formula & symmetry & case & method & remark & result & experiment \\
\hline
Sn$_3$SiO$_8$ & Cmmm & - & r²SCAN & - & atomic volume 11.0 Å³ per atom & - \\
CoCu & R-3m & - & WC & - & softest optical mode frequency at q = 0 (negative if unstable) 131.1 cm-1 & - \\
Pb2GeSi & C2/m & - & WC & doubtful: it includes the strain energy of another functional's geometry & ΔH$_f$ 0.31 eV per atom & - \\
MgScGaSnN$_4$ & Pm & - & PBEsol & - & density 4.887 g/cc; mean NN distance 2.013 Å; lattice parameter a 5.360 Å; b lattice parameter 3.369 Å; lattice parameter c 5.903 Å; lattice angle β of the conventional cell 90.19 ° & - \\
FeCo$_2$Pt$_2$ & I4/mmm & - & PBE & - & ΔH$_f$ -0.05 eV per atom & - \\
PtNiGe2 & Pmn21 & +1% biaxial strain in the (001) plane & PET-OMat-S (machine-learned potential) & - & atomic volume 15.6 Å³ per atom & - \\
MoTe$_2$ & P2$_1$/m & - & r2SCAN+D3(BJ) & - & atomic volume 25.7 Å³ per atom & MoTe2 (P63/mmc): volume 24.96 Å³/atom (diffraction) \\
Sc3CdC & Pm-3m & - & PET-MAD-S 1.6 (machine-learned potential) & - & ΔH$_f$ -0.63 eV per atom & - \\